Calculated properties

MACE-MPA-0 (machine-learned potential) run on CaGe4O9 (C2, #5), (010) in-plane biaxial strain of +1%, no out-of-plane cell relaxation finished: strain energy = 2.162 meV atom⁻¹, mean in-plane normal stress in the tension-positive convention = 2.693 GPa
r²SCAN+D3(BJ) run on 1T-SnSe2 (P-3m1), +2.25% uniaxial strain along [1-100] (remark: doubtful) finished: c-axis κ_lat at 300 K = 1.590 W m-1 K-1; vs experimental value: unstrained SnSe2 (P-3m1): thermal conductivity = 0.9 W/(m K) (single crystal, along c, 300 K, laser flash)
r2SCAN meta-GGA run on BaCaAg2Sn2 (C2, #5) finished: unit cell dimension a = 9.339 angstrom, length of lattice vector b = 8.464 angstrom, cell parameter along the c axis = 4.922 angstrom, crystallographic density D_x = 6.330 g/cc, avg. NN distance r_NN = 3.005 angstrom, average distance d_avg from Ba to the 12 nearest atoms = 3.513 angstrom
r2SCAN meta-GGA run on Y3GaAl2N6 (P3m1, #156) finished: V/N = 14 A^3/atom
r2SCAN meta-GGA run on CdHg2In3Sb3Se3 (Cm, #8) finished: Se-site bond length averaged over the 4 nearest neighbours = 2.746 angstrom
PET-OMat-S (machine-learned potential) run on Hf3TiC2N2 (P4/mmm, #123) finished: lowest Γ-point phonon frequency excluding acoustic modes (imaginary reported as negative) = 107.9 1/cm
DFT-LDA run on beryllium telluride (BeTe) (Cmc21, #36) finished: calculated band gap = 2.1 eV; vs experimental value: BeTe (F-43m): band gap = 2.8 eV
PET-MAD-S 1.6 (machine-learned potential) run on LaLuSe2F2 (Amm2, #38) finished: V/N = 24 A^3/atom
DFT (PBEsol) run on Pt3Cu (P63/mmc, #194) finished: density of electronic states g(E) within roughly 0.2 eV on either side of the Fermi level = 0.923 states/eV per atom
r2SCAN meta-GGA run on CsH (R3m) finished: lowest Γ-point phonon frequency excluding acoustic modes (imaginary reported as negative) = 35.84 1/cm, average ε_∞ = 2.904, polarization-averaged long-wavelength refractive index = 1.704, double refraction (n_e − n_o) = 0.031; vs experimental value: CsH (Fm-3m): refractive index = 1.28 (at 589 nm)
r²SCAN+D3(BJ)-ATM run on Mg4TaNbN6 (C2, #5) finished: V/N = 10 A^3/atom
HSE06 hybrid DFT run on La2Cr2O3Se2 (I4/mmm, #139), fixed La2Cr2O3S2 cell (remark: doubtful) finished: calculated band gap = 0.8 eV